First-principles data

NaCl-type ScP / DFT (r2SCAN) / formation energy: -1.7 eV/atom; vs experiment: formation enthalpy -343 kJ/mol, or -1.78 eV/atom (298 K, Knudsen effusion at 1767-2209 K)
Cs2MgTe2 (010) (Ibam) / r²SCAN+rVV10 / ionization potential (IP): 3.6 eV
Ca7Sc16TiSe32 (11-1) (C2/m) / DFT (r2SCAN) (remark: perhaps lowered by a distortion) / surface energy per unit area: 0.6 J/m^2
PdGa (P213) / DFT (r2SCAN) / crystallographic density D_x: 9.92 g/cm³ / decomposition energy (negative if stable): -75 meV atom⁻¹ / cohesive energy: 4.13 eV/atom / density of states at the Fermi level: 0.26 per eV per atom
GeSeS (P2_1/c) / r²SCAN+D4 / calculated band gap: 2.0 eV
Y12Ni6In (Im-3) / r²SCAN+rVV10 (remark: the magnetic order is undecided) / maximum local magnetic moment: 0.08 Bohr magnetons / net magnetization: 0.05 T / absolute spin polarisation at the Fermi level: 6 %
Sr5Si2P6 (Pbam) / hybrid DFT (HSE06) / calculated smallest valence-to-conduction band separation at the same k-point: 0.90 eV / calculated band-gap energy (incl. SOC): 0.87 eV
PtTe2 (P-3m1) / r²SCAN+D4 / barrier height for layer gliding: 6.92 meV/Å^2 / interlayer sliding barrier (at the harder gap if there are two): 6.92 meV/Å^2
Sc2Te5O13 (P-1) / G0W0 with the Bethe-Salpeter equation (from r²SCAN) / lowest zero-momentum exciton energy E_X (G0W0/BSE): 4.27 eV / calculated excitonic binding energy entering the optical bandgap: 0.61 eV
ordered Hg0.5Cd0.5Te (P-4m2), interstitial H atom / r²SCAN+rVV10, against HSE06's band edges / H⁺ interstitial formation energy at the valence band edge: 1.07 eV
Y2AsO (Pmmn) / DFT (r2SCAN) / volume per atom: 21 Å3/atom
LiTiVO4 (P43) / r²SCAN+U / maximum local magnetic moment: 1.48 Bohr magnetons / net magnetization: 0.00 T / lowest energy among non-FM spin configurations, referenced to FM: -5 meV per magnetic atom